First-principles data

compound & space group & case & theory & cell volume per atom [Å³/atom] & observed \\
\hline
SnCdNa$_{2}$S$_{4}$ & I$\bar{4}$ & - & MACE-MPA-0 (machine-learned potential) & 27.7 & - \\
rock-salt lead selenide & - & +0.5% biaxial strain in the (110) plane & GFN1-xTB (tight binding) & 26.1 & unstrained PbSe (Fm-3m): volume 28.67 Å³/atom (298 K, diffraction) \\
Ga$_{6}$CdMgBa$_{2}$ & C222 & - & OFR2 & 22.9 & - \\
LaBr3 & Cmcm & - & vdW-DF3-opt2 & 30.5 & LaBr3 (P63/m): volume 30.98 Å³/atom (diffraction) \\
Li$_{5}$PS & P4/mmm & -0.8% uniaxial strain along [001] & DFT-r2SCAN & 14.1 & - \\
ScZrO & P4/nmm & - & DFT-PBEsol & 14.8 & - \\
Rb2Li2ThO4 & C2/m & - & SG4 & 16.0 & - \\
MoNbHf$_{4}$C$_{6}$ & C2/m & - & HISS & 11.7 & - \\
Pt$_{2}$NbTaS$_{6}$Se$_{2}$ & Cm & -3% biaxial strain in the (001) plane & HSE06+D3(BJ) & 17.4 & - \\
TaPtSi & Pnma & - & DFT-r2SCAN & 15.1 & - \\
KCsAs$_{2}$O$_{4}$ & C2 & - & SevenNet-0 (machine-learned potential) & 21.2 & - \\
In$_{3}$Zr$_{6}$CAs$_{2}$ & Cm & - & DFT-r2SCAN & 21.3 & - \\